Computed values

According to DFT-r2SCAN, Y2InGaC2O2 (P3m1) has a θ_D from elastic constants of 502.2 K. At the vdW-DF3-opt2 level, tetragonal ordered KBr0.5I0.5 (P4/mmm) shows a θ_D from elastic constants of 155.8 K. As measured, TiIrGe (Pnma) has a Debye temperature of 399 K (polycrystal, calorimetric, T^3 term of low-temperature specific heat). At the DFT-PBEsol level, orthorhombic TiIrGe (Pnma) shows a θ_D from elastic constants of 363.5 K. At the DFT-r2SCAN level, rhombohedral BaPbPCl (R3m) shows a θ_D from elastic constants of 160.8 K. According to PET-OMAD-S (machine-learned potential), monoclinic In2AlPAs2 (Pm) has a θ_D from elastic constants of 278.4 K. According to DFT-r2SCAN, monoclinic Mn3Ni2IrSi6 (C2/m) has a θ_D from elastic constants of 456.9 K. According to DFT-PBEsol, tetragonal MgScHf (I4mm) has a θ_D from elastic constants of 296.9 K. At the PET-MAD-S 1.6+D3(BJ) (machine-learned potential) level, Ga7P2As3Sb2 (Cm) shows a θ_D from elastic constants of 322.9 K. At the DFT-PBEsol level, Ca2SbH (P4/nmm) shows a θ_D from elastic constants of 346.7 K. At the DFT-HSE06 level, Hf2ZrTiN4 (Pmmm) shows a θ_D from elastic constants of 608.5 K. According to DFT-PBEsol, orthorhombic SrCa3Ir2Ag2N2 (Fmmm) has a θ_D from elastic constants of 306.6 K. According to DFT-r2SCAN, CaAuAs (P-6m2) has a θ_D from elastic constants of 227.1 K.